DFT results

Formula & Symmetry & System & observed & Functional & Remark & Result \\
\hline
ScGaN$_2$ & #123 & -2.4% uniaxial strain along [100] & - & DFT-r2SCAN & - & lattice parameter c 4.445 Å; density 5.670 g/cm3; average nearest-neighbor distance 2.168 Å; shortest Ga–neighbor distance in the first coordination shell 2.168 Å; distance from gallium to the furthest atom in its first coordination sphere 2.223 Å; mean lateral strain ε$_{lat}$ 0.499 % \\
HfSSe & R3m & +1% uniaxial strain along [1-100] & - & DFT-PBE & - & lattice parameter c 18.29 Å; density 6.434 g/cm3; average nearest-neighbor distance 2.601 Å; shortest Hf–neighbor distance in the first coordination shell 2.551 Å; distance from hafnium to the furthest atom in its first coordination sphere 2.705 Å; mean lateral strain ε$_{lat}$ -0.210 % \\
Ba$_6$AgIn & #187 & at 1 GPa & - & DFT-PBEsol & doubtful & lattice parameter c 5.855 Å; average nearest-neighbor distance 3.616 Å; shortest In–neighbor distance in the first coordination shell 3.609 Å \\
bütschliite K$_2$CaC$_2$O$_6$ & - & +1.5% uniaxial strain along [1-100] & unstrained K2CaC2O6 (bütschliite, R-3m): a = 5.382, c = 18.156 Å, density = 2.61 g/cm³ (X-ray density) & DFT-PBEsol & - & lattice parameter c 17.89 Å; density 2.621 g/cm3; average nearest-neighbor distance 1.664 Å; shortest O–neighbor distance in the first coordination shell 1.297 Å; distance from oxygen to the furthest atom in its first coordination sphere 1.297 Å; mean lateral strain ε$_{lat}$ -0.476 % \\
VTaC$_2$ & #166 & +1% biaxial strain in the (10-10) plane & - & DFT-PBE & - & lattice parameter c 15.04 Å; density 10.27 g/cm3; average nearest-neighbor distance 2.154 Å; shortest Ta–neighbor distance in the first coordination shell 2.204 Å; distance from tantalum to the furthest atom in its first coordination sphere 2.215 Å; strain along the (10$\bar{1}$0) plane normal -0.560 % \\
NaLiBa2As2 & P-62m & -3% biaxial strain in the (10-10) plane & - & DFT-PBE & - & lattice parameter c 9.198 Å; density 4.391 g/cm3; average nearest-neighbor distance 3.034 Å; shortest Na–neighbor distance in the first coordination shell 3.030 Å; distance from sodium to the furthest atom in its first coordination sphere 3.809 Å; strain along the (10$\bar{1}$0) plane normal 3.280 % \\
Au5Bi & R32 & - & - & DFT-PBE & doubtful & lattice parameter c 13.89 Å; shortest Au–neighbor distance in the first coordination shell 2.888 Å; distance from gold to the furthest atom in its first coordination sphere 3.307 Å \\
Pb$_2$SnTiO$_6$ & #99 & -1.5% biaxial strain in the (001) plane & - & DFT-PBE & doubtful & lattice parameter c 4.577 Å; strain along the (001) plane normal 6.295 % \\
HfSiC2 & R3m & - & - & DFT-PBEsol & doubtful & lattice parameter c 16.69 Å \\
Fe$_6$Co$_6$PtNi & #99 & +1.5% uniaxial strain along [100] & - & DFT-PBE & - & lattice parameter c 20.17 Å; density 9.449 g/cm3; average nearest-neighbor distance 2.457 Å; shortest Fe–neighbor distance in the first coordination shell 2.410 Å; distance from iron to the furthest atom in its first coordination sphere 2.493 Å; mean lateral strain ε$_{lat}$ -0.596 % \\
Fe$_5$Ni & #166 & +1.6% biaxial strain in the (11-20) plane & - & DFT-PBE & - & lattice parameter c 19.28 Å; density 6.757 g/cm3; average nearest-neighbor distance 2.370 Å; shortest Ni–neighbor distance in the first coordination shell 2.373 Å; distance from nickel to the furthest atom in its first coordination sphere 2.401 Å; strain along the (11$\bar{2}$0) plane normal -2.695 % \\
SrCu2B2O6 & I4/mcm & +2% biaxial strain in the (100) plane & unstrained SrCu2B2O6 (tetragonal, I-42m): density = 4.1 g/cm³; unstrained SrCu2B2O6 (I4/mcm): a = 9.001, c = 6.655 Å (diffraction) & DFT-PBE & not the ground state & lattice parameter c 7.015 Å; density 3.758 g/cm3; average nearest-neighbor distance 1.602 Å; shortest Cu–neighbor distance in the first coordination shell 1.933 Å; distance from copper to the furthest atom in its first coordination sphere 1.996 Å \\